Calculated properties

formula, symmetry, theory, result, experiment
CuHgInTe3, No. 21, DFT-HSE06, computed minimum direct band gap 0.63 eV, -
TiV2O6, Cm, DFT-HSE06, computed minimum direct band gap 2.68 eV; crystallographic density Dx 4.18 g/cm3; decomposition energy (negative if stable) 91 meV atom⁻¹, -
In4As3P, No. 215, DFT-HSE06, computed minimum direct band gap 0.65 eV; computed energy gap including spin-orbit interaction 0.55 eV, -
MgZnTe2, No. 115, DFT-r2SCAN, computed minimum direct band gap 2.10 eV, -
BaSeF6, P1, DFT-HSE06, computed minimum direct band gap 6.39 eV; computed energy gap including spin-orbit interaction 6.24 eV, -
K2TiS3, No. 15, DFT-HSE06, computed minimum direct band gap 2.16 eV, -
rock-salt BaO, No. 225, DFT-HSE06, computed minimum direct band gap 3.32 eV, "smallest direct gap = 3.98 eV (NaCl type, single crystal, 2 K, direct gap at X point)"
CuInSiTe4, No. 82, DFT-HSE06, computed minimum direct band gap 1.86 eV; computed energy gap including spin-orbit interaction 1.51 eV, -
orthorhombic Y2TiO5, No. 62, PBE0, computed minimum direct band gap 6.16 eV; crystallographic density Dx 4.76 g/cm3; decomposition energy (negative if stable) -28 meV atom⁻¹, -
RbBaTaS4, No. 62, DFT-HSE06, computed minimum direct band gap 3.43 eV; computed energy gap including spin-orbit interaction 3.42 eV, -
CdZn4O5, No. 36, DFT-HSE06, computed minimum direct band gap 2.10 eV; crystallographic density Dx 5.94 g/cm3; decomposition energy (negative if stable) 10 meV atom⁻¹, -
CaIn2S4, No. 74, DFT-HSE06, computed minimum direct band gap 1.38 eV; computed energy gap including spin-orbit interaction 1.38 eV, "CaIn2S4 (Fd-3m): optical gap = 2.03 eV (powder, direct, hydrothermal microspheres, UV-Vis DRS Tauc plot)"
ZrOS, No. 198, DFT-HSE06, computed minimum direct band gap 4.24 eV, -
Li2InAlTe4, No. 82, HSE06+D3, computed minimum direct band gap 2.88 eV; computed energy gap including spin-orbit interaction 2.28 eV; crystallographic density Dx 4.71 g/cm3; decomposition energy (negative if stable) -1 meV atom⁻¹, -
GeAs2, No. 55, HSE06+D3, computed minimum direct band gap 1.09 eV; computed energy gap including spin-orbit interaction 1.02 eV; crystallographic density Dx 5.56 g/cm3; decomposition energy (negative if stable) -8 meV atom⁻¹, "band gap = 1.06 eV, band gap = 1.06 eV (orthorhombic GeAs2 type)"
Mn2Ti3O8, No. 12, r2SCAN+U+rVV10, computed minimum direct band gap 2.17 eV, -